{"compound": "rhombohedral Sc2SeS", "space_group": "R-3m, #166", "method": "HISS", "remark": "without LO-TO splitting", "maximum zone-center phonon frequency (no LO-TO splitting) [cm⁻¹]": 362}
{"compound": "SnPt3Ge2", "space_group": "P6/mmm", "system": "on the lattice of SnCo3Ge2", "method": "HSE06 hybrid DFT", "remark": "without LO-TO splitting", "maximum zone-center phonon frequency (no LO-TO splitting) [cm⁻¹]": 388}
{"compound": "CaCo2Si2", "space_group": "I4/mmm", "system": "+2.4% biaxial strain in the (001) plane, other dimensions held", "method": "DFT (PBEsol)", "remark": "without LO-TO splitting", "maximum zone-center phonon frequency (no LO-TO splitting) [cm⁻¹]": 374}
{"compound": "Cd4SnSiO8", "space_group": "I-4", "system": "on the lattice of Zn4SnSiO8", "method": "r2SCAN meta-GGA", "remark": "without LO-TO splitting", "maximum zone-center phonon frequency (no LO-TO splitting) [cm⁻¹]": 906}
{"compound": "tetragonal Be5S4Te", "space_group": "I-4m2, #119", "method": "DFT (PBEsol)", "remark": "without LO-TO splitting", "maximum zone-center phonon frequency (no LO-TO splitting) [cm⁻¹]": 629}
{"compound": "L12 Pt3In", "space_group": "Pm-3m", "system": "+0.8% biaxial strain in the (111) plane", "method": "HSE06 hybrid DFT", "remark": "without LO-TO splitting", "maximum zone-center phonon frequency (no LO-TO splitting) [cm⁻¹]": 183}
{"compound": "ilmenite-type LiNbO3", "space_group": "R-3", "system": "+1% biaxial strain in the (0001) plane", "method": "r2SCAN meta-GGA", "remark": "without LO-TO splitting", "maximum zone-center phonon frequency (no LO-TO splitting) [cm⁻¹]": 780, "experiment": "unstrained LiNbO3 (R-3): highest zone-centre phonon = 738 cm⁻¹ (powder, Raman scattering)"}
{"compound": "orthorhombic Ge3Si", "space_group": "Pmma, #51", "system": "(010) biaxial strain, ε = -1.5%", "method": "Tersoff (force field)", "remark": "without LO-TO splitting", "maximum zone-center phonon frequency (no LO-TO splitting) [cm⁻¹]": 449}
{"compound": "Mg2AgZn3", "space_group": "R-3m", "method": "DFT (PBEsol)", "remark": "without LO-TO splitting", "maximum zone-center phonon frequency (no LO-TO splitting) [cm⁻¹]": 279}
{"compound": "monoclinic CoNi3Pd2", "space_group": "P2/m, #10", "method": "r2SCAN meta-GGA", "remark": "without LO-TO splitting", "maximum zone-center phonon frequency (no LO-TO splitting) [cm⁻¹]": 271}
{"compound": "trigonal BeZn5Se6", "space_group": "P3m1, #156", "method": "PET-MAD-S 1.6 (machine-learned potential)", "remark": "without LO-TO splitting", "maximum zone-center phonon frequency (no LO-TO splitting) [cm⁻¹]": 522}
{"compound": "Al5P2As2Bi", "space_group": "R3m", "system": "-1% biaxial strain in the (0001) plane", "method": "DFT (PBEsol)", "remark": "without LO-TO splitting", "maximum zone-center phonon frequency (no LO-TO splitting) [cm⁻¹]": 436}